Ag3Cu3Sn2 (Pm); GGA-PBEsol; density of states within about 0.2 eV of the Fermi energy 0.281 states/eV per atom
zinc-blende InP (F-43m), +2.4% uniaxial strain along [001], other dimensions held; GFN1-xTB (tight binding) (remark: without LO-TO splitting); ω_max(Γ) 320 1/cm; vs measured: InP (F-43m): highest zone-centre phonon = 304 cm⁻¹ (at room temperature, by Raman scattering, on a single crystal)
FeRuBi2O6 (R3, #146); HSEsol (remark: doubtful); magnetic moment 0.40 μB per atom
AlYO3 (R32, #155); r²SCAN+rVV10 (remark: doubtful); harmonic average of the effective mass of holes over crystal directions 1.692 m_e
V2PdO4 (Imma, #74); PBE+U; magnetic moment 0.29 μB per atom
HfSe2 (P63/mmc, #194); rVV10 (remark: doubtful); density of states within about 0.2 eV of the Fermi energy 0.130 states/eV per atom
Ga3PAs2 (Cm, #8), ordered Cm structure with 50% unlike-atom pairs; GFN1-xTB (tight binding); energy measured from that of the Cm ordering with an unlike-pair fraction of 44% -1.317 meV atom⁻¹
RuGeO4 (Cmmm); SevenNet-l3i5 (machine-learned potential); frequency of the lowest Γ-point optical mode (negative values denote imaginary frequencies) 106.0 1/cm
Ni9PtFeMn (P4mm, #99), (110) plane strained biaxially by -2.4%; GGA-PBEsol; magnetic moment 0.98 μB per atom
Li3Te4TaO12 (P1), -1.5% biaxial strain in the (001) plane; SevenNet-0 (machine-learned potential); average volume per atom 14.5 Å³/atom
PdNiGeSi (Pm, #6), (100) plane strained biaxially by -2%; GGA-PBEsol; average volume per atom 13.7 Å³/atom
Ti2NiCoO6 (R3, #146); PET-OMat-S (machine-learned potential) (remark: not the ground state); average volume per atom 10.5 Å³/atom
4H-GeC; GGA-PBEsol; electron band mass 0.35 m_e
AlGaPSb (Pmm2, #25); GGA-PBE; calculated band gap Eg 0.30 eV
C, 2D slab, +2.25% in-plane uniaxial strain perpendicular to the shortest lattice vector; AIREBO (force field); strain energy Es 12.56 meV atom⁻¹; 2D uniaxial stress σ (positive in tension) 7.261 N/m
MoW2Nb (Cmm2, #35), under biaxial strain of -3% in the (010) plane, other dimensions fixed; GGA-PBEsol; nearest-neighbor distance averaged over all atoms 2.647 angstrom; minimum first-shell coordination distance d_min of W 2.629 angstrom; maximum first-shell W–neighbour separation r_max 3.163 angstrom
WTiC (P3m1, #156); rev-vdW-DF2; density of states within about 0.2 eV of the Fermi energy 0.323 states/eV per atom; mean Fermi velocity ⟨vF⟩ 2.251 10⁵ m/s
RuWC (R3m, #160); GGA-PBEsol; formation enthalpy 0.16 eV/atom
RuCoNiAl6 (P3m1); SevenNet-0 (machine-learned potential); C44 36.20 GPa
CsV2P2 (I4/mmm); GGA-PBE; formation enthalpy -0.53 eV/atom
Ge2PBr, 2D slab, uniaxial strain of +2.4% parallel to the shortest primitive vector, no Poisson relaxation; GGA-PBE; electron affinity 4.61 eV
B1 CdTe, under uniaxial strain of -1.5% in the [110] direction; PET-OMat-S (machine-learned potential); strain energy Es 0.973 meV atom⁻¹; applied uniaxial stress (σ > 0 for tension) -0.716 GPa
SnCo3PtS2 (R-3m, #166); DFT-LDA; magnetic moment 0.34 μB per atom
Sn3In5Cu3Sb (Amm2, #38), under uniaxial strain of +1.6% in the [010] direction; WC; calculated band gap Eg 0.00 eV
SrCaTi2O6 (Cmmm), on the lattice of SrCaZr2O6; PBE+U; calculated band gap Eg 1.99 eV
Mo2Nb2Ta2C3 (C2/m, #12), (001) plane strained biaxially by -1.5%; MACE-MPA-0 (machine-learned potential); average volume per atom 13.2 Å³/atom
Ag2ClI (Amm2, #38); rVV10; average volume per atom 25.3 Å³/atom
HfWO4 (P4/mmm), -1.5% uniaxial strain along [001]; GGA-PBEsol; a-axis lattice constant 3.550 angstrom; c-axis length 4.794 angstrom; ρ 11.72 g/cm³; nearest-neighbor distance averaged over all atoms 2.125 angstrom; minimum first-shell coordination distance d_min of Hf 2.168 angstrom; maximum first-shell Hf–neighbour separation r_max 2.168 angstrom
CuO (P42/mmc, #131), P = 6 GPa; RPBE; average volume per atom 11.2 Å³/atom; vs measured: CuO (C2/c) at ambient pressure: volume = 10.13 Å³/atom (diffraction)
α-Ti, under biaxial strain of +2.4% in the (0001) plane, other dimensions fixed; LDA (VWN); density of states within about 0.2 eV of the Fermi energy 1.139 states/eV per atom
Y3Si6N11 (P4bm), +3% biaxial strain in the (001) plane, other dimensions held; GFN1-xTB (tight binding) (remark: doubtful); harmonic average of the effective mass of holes over crystal directions 4.301 m_e
GaScO3 (R32, #155); SevenNet-l3i5 (machine-learned potential); Hill-averaged shear modulus GH 74.54 GPa; modulus of elasticity (Hill average) 196.7 GPa; C11 310.8 GPa; C12 148.5 GPa; C13 116.4 GPa; C33 261.3 GPa